Task: estimate the LDA result for a (010) film of CrAs (about 7 Å thick, with P for the outermost As).
Answer: calculated band gap 0.0 eV

Task: estimate the PBEsol+D3(BJ) result for a 2D slab of BiSb3Te6 (Pm) (2 layers).
Answer: calculated band gap 0.4 eV
Measurements on bulk BiSb3Te6 (alloy, R-3m) find a band gap of 0.17 eV (FTIR absorption edge).